When orthorhombic Hf₂Zr₂NbN₅ (space group #44) is calculated with DFT (r2SCAN), the calculated bandgap energy is 0.00 eV.

We ran hybrid DFT (HSE06) on a (101̄0) slab of hexagonal Mg₂FeGa₃ (space group #194) (4.5 Å thick layer) and found that its calculated bandgap energy is 0.00 eV.

We ran hybrid DFT (HSE06) on a (010) film of Fe2P2O7 (about 12 Å thick, with Sn for the outermost Fe) and found that its calculated bandgap energy is 3.28 eV.

We ran PBEsol+D3 on the (010) surface of MgCdZnSe3 (space group Imm2) (6.2 Å film) and found that its calculated bandgap energy is 1.85 eV.

We ran r2SCAN+D3(BJ) on In2Ga4TeS3Se2 (space group Cm) and found that its calculated bandgap energy is 1.48 eV.

When a (110) slab of orthorhombic Hf₂ZrN (space group #52) (9.4 Å thick layer) is calculated with DFT-PBEsol, the calculated bandgap energy is 0.00 eV.

We ran HISS on monoclinic WGeAs (space group #12) and found that its calculated bandgap energy is 0.00 eV.

When a sheet of WMoS3Se (space group Pmn21) (3 layers) is calculated with vdW-DF3-opt1, the calculated bandgap energy is 0.86 eV.

We ran HSE06+D3(BJ) on a 2D form of monoclinic Pt₃TiTeSe₇ (space group #8) (1L) and found that its calculated bandgap energy is 1.02 eV.

We ran N12 on a (100) slab of orthorhombic GaB₂P₃ (space group #44) (8.4 Å thick layer) and found that its calculated bandgap energy is 0.80 eV.

When tetragonal Tl₂NiBr₄ (space group #123) is calculated with PBE0, the calculated bandgap energy is 3.19 eV.

We ran r2SCAN+D4 on the (11-20) surface of RbLaS2 (space group R-3m) (4.3 Å film) and found that its calculated bandgap energy is 3.42 eV. Experimentally, RbLaS2 (R-3m) has a band gap of 3.84 eV (doped, band edge in photoluminescence excitation).

We ran hybrid DFT (HSE06) on a (100) slab of tetragonal CaB₂C₂ (space group #140) (8.0 Å thick layer) and found that its calculated bandgap energy is 2.31 eV.

We ran HSE06+D3 on rock-salt BaO (space group #225) and found that its calculated bandgap energy is 3.28 eV. In experiments on BaO (Fm-3m), the band gap is 3.8 eV.

We ran hybrid DFT (HSE06) on a (010) slab of monoclinic Sc₄FeBi (space group #15) (12.4 Å thick layer) and found that its calculated bandgap energy is 0.00 eV.

When a (101̄0) slab of rhombohedral TiNbMo₄Ru₂ (space group #166) (6.4 Å thick layer) is calculated with DFT (r2SCAN), the calculated bandgap energy is 0.00 eV.

When LaYZn2In2 (space group P-3m1) is calculated with DFT (r2SCAN), the calculated bandgap energy is 0.00 eV.

We ran N12-SX on a (001) slab of In₆GaBi₂ (slab thickness of about 8 Å, indexed in the ordered cell, In atoms nearest the surface replaced with Hg) and found that its calculated bandgap energy is 0.00 eV.

When monoclinic Pt₂Ni₂Cu₅Al (space group #5) is calculated with hybrid DFT (HSE06), the calculated bandgap energy is 0.00 eV.

We ran HSE06+D3 on 16H polytype of CdI₂ (space group #186) and found that its calculated bandgap energy is 3.28 eV. Experiment gives CdI2 (phase not stated) a band gap of 3.1 eV (bulk).

When a (110) film of MgAuSb (about 11 Å thick (on the ordered crystal's own axes), with Cd for the outermost Mg) is calculated with hybrid DFT (HSE06), the calculated bandgap energy is 0.00 eV.

When a (100) slab of orthorhombic SrAu₂SiSe₄ (space group #23) (16.4 Å thick layer) is calculated with hybrid DFT (HSE06), the calculated bandgap energy is 2.03 eV.

We ran r2SCAN+rVV10 on monoclinic Sr₃NiAu (space group #12) and found that its calculated bandgap energy is 0.00 eV.

When a (100) slab of monoclinic LiBa₂AlS₄ (space group #11) (13.7 Å thick layer) is calculated with HSE03, the calculated bandgap energy is 2.67 eV.

We ran GFN1-xTB (tight binding) on monoclinic Zr₃SSe₅ (space group #8) (remark: doubtful: it relaxed to a cell whose proportions differ from the given one's by over 8%) and found that its calculated bandgap energy is 0.06 eV.

We ran DFT (r2SCAN) on a (100) slab of orthorhombic La₂Ru₂Al (space group #71) (4.0 Å thick layer) and found that its calculated bandgap energy is 0.00 eV.

When a (101) slab of tetragonal FeZn (space group #123) (10.5 Å thick layer) is calculated with hybrid DFT (HSE06), the calculated bandgap energy is 0.00 eV.

We ran hybrid DFT (HSE06) on orthorhombic HfTi₂Fe₃Ir₃Ga₃ (space group #44) and found that its calculated bandgap energy is 1.24 eV.

We ran sX-LDA on rhombohedral FrLuS₂ (space group #166) and found that its calculated bandgap energy is 2.56 eV.

We ran EV93 on monoclinic Sr₃Al₂Ge₄ (space group #12) and found that its calculated bandgap energy is 0.00 eV.

We ran r2SCAN+D3(BJ) on monoclinic Ga₂AlInTeSeS₂ (space group #8) and found that its calculated bandgap energy is 1.27 eV.

We ran PBEsol+DMFT on a (110) slab of cubic CrRuIrGa (space group #216) (4.2 Å thick layer) (remark: not the ground state) and found that its calculated bandgap energy is 0.00 eV.